crystal, space group, system, method, remark, result, measured
zinc-blende Si₀.₅Ge₀.₅, -, -, HSE, -, computed VBM–CBM gap 1.13 eV, "Si0.5Ge0.5 (alloy, amorphous): optical gap = 1.43 eV (film, hydrogenated a-Si,Ge:H, about 50 at.% Ge, magnetron sputtered, Tauc plot)"
In₂CS, R3m, -, MACE-MPA-0 (machine-learned potential), -, volume 21.2 A^3/atom, -
Fe2B, I4/mcm, "(101) surface, 8.0 Å film", revPBE, -, net spin moment 1.25 Bohr magnetons per atom, -
NbTaAsP(010) surface, Imm2, film thickness 3.4 Å, GGA-PBE, -, electron affinity 4.74 eV, -
ordered W₀.₅Mo₀.₅N, Pmc2₁, "titanium-for-molybdenum substitution, sublattice concentration 1/8", r²SCAN, -, density of electronic states g(E) within roughly 0.4 eV on either side of the Fermi level 0.374 states/eV per atom, -
cubic InAs, F4̄3m, -, GGA-PBEsol, "doubtful: the k-mesh, or the interpolation on it, may be too coarse", GH 18.68 GPa; E_Hill 50.43 GPa; elastic stiffness c11 73.82 GPa; elastic stiffness c12 46.82 GPa; elastic stiffness c44 23.23 GPa; ν (Hill average) 0.349, "shear modulus = 30.5 GPa (isotropic average), Young's modulus = 74 GPa, C11 = 83 GPa, C12 = 45.26 GPa, C44 = 39.6 GPa (single crystal, 298 K, adiabatic), Poisson's ratio = 0.282 (isotropic average of measured elastic constants)"
In4Ga2As2PSb3, C2, -, rSCAN, doubtful: it includes the strain energy of another functional's geometry, mixing enthalpy with respect to C2 In₄Ga₂P₃Sb₃ and C2 In₄Ga₂As₃Sb₃ -1.006 meV/atom, -
GaP, -, "slab model of the (0001) surface, thickness ≈ 13 Å, In substituted for the outermost Ga", GGA-PBE, -, density of electronic states g(E) within roughly 0.2 eV on either side of the Fermi level 0.558 states/eV per atom, -
TiSnSe4, P2/m, "sheet, 1 layer", rVV10, -, cleaving energy 0.40 J/m2, -
Ag₆SbAsO₈, P23, -, SevenNet-0 (machine-learned potential), -, enthalpy of formation -0.63 eV per atom, -
Cr₂Nb₂CN, P2₁/m, "neutral vacancy on the chromium sublattice (next to 1 C), relative to the pure elements, supercell of 24 atoms", r²SCAN+rVV10, doubtful: it includes the strain energy of another functional's geometry, formation energy E_f 3.26 eV, -
AlGaInAs₃, Imm2, -, HSE06@PBE, -, computed min. direct gap 1.207 eV, -
hcp Hf, P63/mmc, "(10-10) surface, 21.9 Å film", r²SCAN, -, mean nearest-neighbour (NN) spacing 3.108 Å; separation of the film's two opposite outermost atomic planes 20.07 Å; minimum nearest-neighbour distance 3.086 Å, -
In₃Sc₄N₇, C2/m, "cadmium-for-indium substitution (site 1 of 2), sublattice concentration 1/6", GGA-PBE, -, computed widest DOS gap near the Fermi level EF 1.395 eV; computed energy separation between the highest filled and lowest empty states 0.000 eV, -
LaLiKCsCl₆, I4̄m2, -, GGA-PBE, -, volume 31.0 A^3/atom, -
Ir₃V, I4/mmm, "copper-for-iridium substitution (site 2 of 2), sublattice concentration 1/24", r²SCAN, -, density of electronic states g(E) within roughly 0.4 eV on either side of the Fermi level 0.719 states/eV per atom, -
Ag4BrCl3, Pm-3m, -, GGA-PBEsol, -, volume 20.9 A^3/atom, -
hexagonal Laves phase Os₂Y(101̄0) surface, -, film thickness 9.1 Å, r²SCAN, -, mean nearest-neighbour (NN) spacing 2.659 Å; separation of the film's two opposite outermost atomic planes 7.867 Å; minimum nearest-neighbour distance 2.440 Å, -
Zr2AlN, P63/mmc, "(10-10) surface, 8.5 Å film", GGA-PBE, -, mean nearest-neighbour (NN) spacing 2.375 Å; separation of the film's two opposite outermost atomic planes 7.103 Å; minimum nearest-neighbour distance 2.199 Å, -
NiCo2S4, Fd-3m, -, GGA-PBEsol, -, enthalpy of formation -0.60 eV per atom, -
ordered Cd₀.₅Zn₀.₅O, Cm, "neutral vacancy on the cadmium sublattice, biaxial ε∥ = +3%, (101̄0) plane in the ordered lattice's basis, cell size 36 atoms", r²SCAN, -, total spin moment per cell 2 μB; maximum spin magnetic moment on a single atom 0.399 μB, -
NbTiN₂(001) surface, I4₁/amd, film thickness 4.3 Å, optB88-vdW, -, WF 3.26 eV, -
SnTiHf₂O₈, Immm, -, GGA-PBEsol, -, me* 0.76 m_0, -
SiO2, P21, "(100) surface, 13.0 Å film", r²SCAN+D3(BJ), -, electron affinity 4.53 eV, SiO2 (amorphous): electron affinity = 0.9 eV (298 K)